Benchmark for YbNi2P2 (I4/mmm)

Lattice constant c. Calculations give 9.327 Å with r²SCAN. Measurements give 9.325 Å.

Lattice constant a. Calculations give 3.834 Å with r²SCAN. Experiment gives 3.833 Å.